According to HSE, rhombohedral BaB₂PbO₆ (R-3) has an atomic volume of 13.6 Å³ per atom.
When CoSi2 (Fm-3m) is measured, the volume is 12.87 Å³/atom (diffraction). At the optB88-vdW level, fluorite-type CoSi2 (Fm-3m) shows an atomic volume of 12.9 Å³ per atom.
According to HSE, CsIrTe2 (P-3m1) has an atomic volume of 30.9 Å³ per atom.
At the r2SCAN+SOC level, TaNbAsN (Pc) shows an atomic volume of 16.4 Å³ per atom.
At the GGA-PBEsol level, orthorhombic Mg₄Sc₄ZnCu (Cmmm) shows an atomic volume of 20.6 Å³ per atom.
At the GGA-PBEsol level, rhombohedral CsRb₂PF₆ (R3) shows an atomic volume of 20.4 Å³ per atom.
At the optB88-vdW level, orthorhombic ZrPSe (Immm) shows an atomic volume of 19.7 Å³ per atom.
According to GGA-PBEsol, orthorhombic Rb₄HCl₃ (Cmmm) (at 8 GPa) has an atomic volume of 25.3 Å³ per atom.
According to GGA-PBEsol, HfZr3Pd2 (P4mm) has an atomic volume of 19.3 Å³ per atom.
At the PBEsol+SOC level, trigonal InGa₂Al₃As₆ (P3m1) shows an atomic volume of 23.6 Å³ per atom.
At the SCAN+rVV10 level, orthorhombic CdBe₄S₂Se₃ (Imm2) shows an atomic volume of 17.8 Å³ per atom.
According to AM05, tetragonal Pb₅S₂Se₃ (I4/mmm) has an atomic volume of 27.5 Å³ per atom.